Computed values

Within CAM-B3LYP, MgNiF5 (C2/c, monoclinic) (remark: not the ground state; doubtful) is found to have a theoretical widest gap near the Fermi level of 6.175 eV.
Experimentally, YCuO2 (P63/mmc) has a = 3.522, c = 11.42 Å (powder). 2H-YCuO2 (P63/mmc, hexagonal) was studied in r2SCAN meta-GGA, where its lattice constant a equals 3.533 Å and its lattice constant c equals 11.33 Å.